Computed values

DFT (r2SCAN) run on BaSi2Zn2 (I4/mmm) finished: unscreened plasma frequency ωp from the r²SCAN functional = 3.90 eV, electrical resistivity of a square nanowire 8 nm wide at room temperature (r2SCAN) = 53.0 micro-ohm cm, r2SCAN electron-phonon resistivity at 77 K in the Ziman approximation = 3.37 micro-ohm cm, temperature coefficient of resistivity (TCR) due to electron-phonon scattering at room temperature, calculated with r2SCAN = 0.37 % per K, r2SCAN Drude scattering time τ at room temperature = 13.8 fs, ρ_max/ρ_min over crystal directions in r2SCAN = 1.59
DFT (PBEsol) run on BiO3Sb (P4_1) finished: total magnetic moment per atom = 0.00 μB per atom
r2SCAN with independent particles and G0W0's gap, at 1064 nm run on ordered SnTe0.5Se0.5 (Pmn2_1) finished: optical birefringence at λ = 1064 nm (provided ħω is below the direct bandgap) = 0.494, n at 1064 nm (for ħω < direct Eg) = 4.50
r2SCAN+rVV10 run on Cl2FGeRb (Cm) finished: formation enthalpy = -1.88 eV atom⁻¹
hybrid DFT (HSE06) run on NOP (P3_2) finished: total magnetic moment per atom = 0.00 μB per atom
DFT (r2SCAN) run on NiAs-type IrSn finished: lowest principal resistivity ρ_min at room temperature (phonon scattering only) = 7.99 micro-ohm cm, ratio of the largest to the smallest principal resistivity = 2.19, r2SCAN electron-phonon resistivity at 77 K in the Ziman approximation = 2.02 micro-ohm cm, temperature coefficient of resistivity (TCR) due to electron-phonon scattering at room temperature, calculated with r2SCAN = 0.35 % per K, r2SCAN Drude scattering time τ at room temperature = 12.0 fs, unscreened plasma frequency ωp from the r²SCAN functional = 6.45 eV
r2SCAN+rVV10, for the best-conducting or the mean polarisation run on Cu2NiSn (F-43m) finished: Epl of the lowest plasmon mode (best-conducting or average polarization) = 13.92 eV
DD-r2SCANH with spin-orbit coupling run on ArAs2 (P6_3/mmc) finished: smallest vertical gap relative to the band gap Eg, both from DD-r2SCANH = 0.60 eV
isotropic Eliashberg theory in PBEsol run on Zr6IrPb2 (P-62m) finished: isotropic Migdal–Eliashberg critical temperature = 3.4 K
DFT (r2SCAN) run on ordered Ba0.25Ca0.75ZrO3 (R3) finished: V/N = 13.5 Å3/atom
G0W0@r2SCAN (with r2SCAN's spin-orbit coupling added) run on BeHI (P2_1/c) finished: theoretical minimum direct band gap (G0W0+SOC) = 6.33 eV, theoretical Eg,dir − Eg (G0W0+SOC) = 0.00 eV
r2SCAN+rVV10 run on CCoLu (P4_2/mmc) finished: plasma frequency along the direction where it is highest = 2.89 eV, plasma frequency anisotropy ωp,max/ωp,mid = 1.0
DFT (r2SCAN) run on PtSnZr (F-43m) finished: static dielectric constant ε0 = 19.7
hybrid DFT (HSE06) run on O6TiWZn (R3) finished: theoretical band gap = 3.99 eV
DFT (r2SCAN) run on Be2CoRu (Fm-3m) finished: largest atomic magnetic moment = 1.51 μ_B, magnetic polarization J = 0.00 T, magnitude of the spin polarisation of the Fermi-level density of states = 0.0 %, lowest energy among non-FM spin configurations, referenced to FM = -13.6 meV per magnetic atom
DFT (PBE) run on CuO2Sr (Cmcm) finished: formation enthalpy = -1.72 eV atom⁻¹
DFT (r2SCAN) run on YPd2As2 (I4/mmm) finished: mass per unit volume = 8.09 g/cm3, decomposition energy (negative if stable) = 100 meV per atom, DOS at the Fermi level = 0.25 per eV per atom
r2SCAN+rVV10 run on BiCl3FRb (Pmma) (remark: without LO-TO splitting) finished: maximum zone-center phonon frequency (no LO-TO splitting) = 247 1/cm
r2SCAN+D4 run on O2Si (I-42d) finished: formation enthalpy = -3.04 eV atom⁻¹ [experimental value: O2Si (phase not stated): formation enthalpy = -217.7 kcal/mol (298 K, crystalline)]
DFT (r2SCAN) run on P2Sr2Zn (Pmmn) finished: theoretical band gap = 0.70 eV
r2SCAN+rVV10 run on Mg(ClO2)2 (C2/m) finished: V/N = 13.6 Å3/atom
a calculation of effective masses (r2SCAN on HSE06's structure, without spin-orbit coupling) run on Ca2LiO10Ta3 (I-4m2) (remark: or more) finished: largest principal value of the conduction-band effective mass tensor = 50 mₑ, effective hole mass mh* along the direction of largest mass = 50 mₑ
DFT (r2SCAN) run on N3Y2Zr (Immm) finished: formation enthalpy = -1.96 eV atom⁻¹
r2SCAN+D4 run on BH3O3 (P-1) finished: V/N = 8.9 Å3/atom [experimental value: BH3O3 (P32): volume = 9.79 Å³/atom (297 K, diffraction)]
DFT (PBEsol) run on Ir2OsSn3Th3 (P-62m) finished: V/N = 22.1 Å3/atom
DFT (PBEsol) run on CHgTh3 (Pm-3m) finished: formation enthalpy = -0.25 eV atom⁻¹
DFT (r2SCAN) run on Mg2Pd (P-62m) finished: mass per unit volume = 4.80 g/cm3, decomposition energy (negative if stable) = 48 meV per atom, E_coh = 2.99 eV atom⁻¹, DOS at the Fermi level = 0.33 per eV per atom
vdW-DF3-opt2 run on ordered Ba0.125Ca0.875BrF (Pmm2) finished: total magnetic moment per atom = 0.00 μB per atom
DFT (r2SCAN) run on C15 LaPt2 (Fd-3m) finished: electrical resistivity of a square nanowire 8 nm wide at room temperature (r2SCAN) = 50.5 micro-ohm cm
r2SCAN, of the electrons alone, at long wavelengths run on S3SnTl4 (P4/ncc) finished: birefringence δ = 0.316, refractive index n = 3.472
DFT-LDA run on LaNbO6Ti (Pna2_1) finished: mass per unit volume = 5.74 g/cm3
PBEsol, for the best-conducting or the mean polarisation run on Al7CTi2 (R-3m), wavelength: 633, thickness: 10 finished: Epl of the lowest plasmon mode (best-conducting or average polarization) = 15.79 eV